Computed values

Compound & Space group & System & Functional & Remark & Result & experiment \\
\hline
orthorhombic La₂BaO₄ & Cmcm, no. 63 & P-on-O substitution (next to 2 Ba and 2 La), 6.25% P & HISS & - & computed energy gap between occupied and unoccupied states 1.695 eV; net spin magnetisation per cell 1 Bohr magnetons; largest atomic spin magnetic moment 0.627 Bohr magnetons & - \\
Pt₃SnS₈ & - & 2D form & vdW-DF-cx & - & valence band maximum below the vacuum level 6.23 eV & - \\
(112̄0)-oriented rhombohedral Ti₂Zr₂CN₃ surface & R3m, no. 160 & 7.8 Å film & MGGAC & - & work function φ 2.83 eV & - \\
tetragonal Cu₂MgSbS₄ & I4̄2m, no. 121 & - & r2SCAN+SOC & - & DOS near E_F (about ±0.4 eV) 0.311 states/eV per atom & - \\
(112̄0)-oriented rhombohedral Al₃In₂P₄Sb surface & R3m, no. 160 & 4.1 Å film & TASK & - & valence band maximum below the vacuum level 5.89 eV & - \\
(010)-oriented triclinic Sn₃CuAu surface & P1̄, no. 2 & 13.8 Å film & HSE06 & doubtful: it includes the strain energy of another functional's geometry & surface formation energy 0.38 J/m² & - \\
monoclinic lithium superoxide & P2₁/c, no. 14 & neutral O monovacancy (4-fold site), 24-atom cell, O-rich & LDA & doubtful: it includes the strain energy of another functional's geometry & E_form 1.77 eV & - \\
(010)-oriented monoclinic ZnMg₃Ca surface & P2₁/m, no. 11 & 8.5 Å film & HSE06 & - & work function φ 3.35 eV & - \\
trigonal GaCu₄Pd₇ & P3̄m1, no. 164 & - & PET-OMAD-S (machine-learned potential) & - & polycrystalline shear modulus in the Voigt-Reuss-Hill approximation 33.85 GPa; VRH-averaged elastic modulus E 95.32 GPa; elastic tensor component C11 273.0 GPa; elastic tensor component C12 146.1 GPa; elastic tensor component C13 99.92 GPa; elastic tensor component C33 319.5 GPa & - \\
(110)-oriented tetragonal Zn₄Au₅Ge surface & P4/mmm, no. 123 & 6.8 Å film & PBEsol & - & mean distance to the closest neighbouring atom 2.694 Å; film thickness measured between the outermost atomic centers 4.843 Å; shortest interatomic distance d_min 2.611 Å & - \\
orthorhombic Pt₂GeBi & Pbcm, no. 57 & - & HSE12 & - & computed band gap 0.00 eV & - \\
tetragonal InAgGeS₄ & I4̄, no. 82 & Sn-on-In substitution, 1 in 5 & HSE06 & - & computed largest eigenvalue gap in the neighborhood of the Fermi level 1.262 eV; computed energy gap between occupied and unoccupied states 0.487 eV; net spin magnetisation per cell 1 Bohr magnetons; largest atomic spin magnetic moment 0.179 Bohr magnetons & - \\
rhombohedral Zr₃CN & R3m, no. 160 & Hf-on-Zr substitution (next to 3 N), 1 in 21 & HSE06 & - & DOS near E_F (about ±0.4 eV) 0.428 states/eV per atom & - \\
monoclinic In₂Sc₃Se₆ & C2/m, no. 12 & - & r²SCAN & - & cell volume per atom 25.7 Å^3/atom & - \\
Ca2PdPt5Al4 & Cmmm & - & PBEsol & - & cell volume per atom 17.4 Å^3/atom & - \\
rhombohedral Hf₅S₈ & R3̄m, no. 166 & N-on-S substitution (3-fold site), 1 in 16 & r2SCAN-L & - & DOS near E_F (about ±0.4 eV) 0.292 states/eV per atom & - \\
AlGaGe2Se2 & P2/m & - & PBEsol+D3(BJ) & - & average electron effective mass 0.10 m_e & - \\
Ir₈Ru & - & (110) thin film, about 12 Å thick ({100} on the underlying cubic axes) & HISS & - & work function φ 5.83 eV & - \\
(101̄0)-oriented hexagonal ReTaSi surface & P6̄2m, no. 189 & 5.9 Å film & HSE06 & - & computed band gap 0.00 eV & bulk ReTaSi (Ima2): band gap = 0 eV (a metal, no gap) \\
monoclinic Mo₃TaS₄Se₄ & Pm, no. 6 & 2D form, 1 layer & rVV10 & - & ΔE_f -0.72 eV/atom & - \\
cubic Au₄GeSb₃ & Pm3̄m, no. 221 & Ni-on-Au substitution (next to 6 Sb), 1 in 16 & HSE06 & - & DOS near E_F (about ±0.4 eV) 0.354 states/eV per atom & - \\
Ca2AgIn & Pmma & (110) surface, 9.1 Å film & r²SCAN & - & computed band gap 0.00 eV & - \\
(112̄0)-oriented trigonal GaRbSbH surface & P3m1, no. 156 & 4.4 Å film & LDA & - & valence band maximum below the vacuum level 3.81 eV & - \\
damiaoite (In₂Pt) & - & Pd-on-In substitution, 1 in 16 & PBEsol & doubtful & energy of substitution 0.56 eV & - \\
trigonal Pd₂SrBaP₂ & P3̄m1, no. 164 & Se-on-P substitution, 1 in 8 & BEEF-vdW & - & DOS near E_F (about ±0.4 eV) 0.528 states/eV per atom & - \\
CaCu2Al & R3m & (11-20) surface, 6.3 Å film & r²SCAN & - & mean distance to the closest neighbouring atom 2.557 Å; film thickness measured between the outermost atomic centers 4.270 Å; shortest interatomic distance d_min 2.397 Å & - \\
trigonal Fe₂HfBa₃O₉ & P3̄m1, no. 164 & - & r²SCAN & - & largest atomic spin magnetic moment 3.468 Bohr magnetons & - \\
Mg2LaZn2 & I4/mmm & (100) surface, 8.6 Å film & r²SCAN & - & mean distance to the closest neighbouring atom 2.730 Å; film thickness measured between the outermost atomic centers 6.430 Å; shortest interatomic distance d_min 2.489 Å & - \\
YPt2Al3 & P6/mmm & Cd substituting for Al, 1 in 18 & r²SCAN & - & a-axis length 5.384 Å; c-axis length 4.197 Å; average nearest-neighbor distance at the 8-coordinate dopant site 2.736 Å; ΔV_atom/V_atom 0.939 % & - \\
(112̄0)-oriented hexagonal ordered Ba₀.₅Ca₀.₅S surface & P6₃/mmc, no. 194 & 4.2 Å film & r2SCAN+rVV10+SOC & - & valence band maximum below the vacuum level 4.21 eV & - \\
hexagonal Ba₃As₂P & P6̄2m, no. 189 & neutral interstitial H atom, 36-atom cell, from the pure elements & HSE06 & doubtful: it includes the strain energy of another functional's geometry & E_form 0.78 eV & - \\
(110)-oriented tetragonal Ir₂Sc₃Mg surface & P4/mmm, no. 123 & 8.8 Å film & HSEsol+SOC & doubtful & DOS near E_F (about ±0.2 eV) 0.672 states/eV per atom & - \\